cubic cesium lithium molybdate | GGA-PBE | calculated band gap 4.39 eV; vs experimental value: optical gap 4.2 eV (single crystal, optical absorption edge)
zirconium silicate (ZrSiO4) (P21/m) | GGA-PBEsol | volume 10.7 Å³/atom; vs experimental value: ZrSiO4 (I41/amd): volume 10.93 Å³/atom (diffraction)
lutetium pyrosilicate (Lu2Si2O7) (Fd-3m), under uniaxial strain of +1% in the [110] direction, other dimensions fixed | HSE06@PBE | calculated band gap 7.12 eV; vs experimental value: unstrained Lu2Si2O7 (C2/m): optical gap 7.15 eV (10 K, exciton peak in synchrotron VUV luminescence excitation)
Hf2MgO5 (Cmcm) | SevenNet-l3i5 (machine-learned potential) | shear modulus (Hill average) 63.49 GPa | Young's modulus (Hill average) 166.8 GPa | Poisson's ratio (Hill average) 0.314 | longitudinal speed of sound in a polycrystal 5.735 km/s | transverse speed of sound in a polycrystal 2.989 km/s | elastic Debye temperature 418.4 K
AlScLa2O6 (P4/mmm) | SevenNet-l3i5 (machine-learned potential) | lowest optical phonon at the zone centre (negative if imaginary) -98.76 cm⁻¹
vanadium disulfide (VS2), sheet, ε_biax = +1.6% in plane | SevenNet-l3i5 (machine-learned potential) | energy relative to the unstrained cell 4.036 meV/atom | mean in-plane stress, positive in tension 1.324 N/m
Al3Cu2 (P-3m1), biaxial ε_∥ = +0.8%, (0001) plane | PET-OMat-S (machine-learned potential) | volume 15.1 Å³/atom
CoCrAs (P4/nmm), biaxial ε_∥ = +1.5%, (001) plane | LDA | density of states within about 0.2 eV of the Fermi level 1.112 states/eV per atom | spin polarisation near the Fermi level 58.87 % | largest spin moment on one atom 1.795 μB | energy relative to the unstrained cell 6.293 meV/atom | mean in-plane stress, positive in tension 5.292 GPa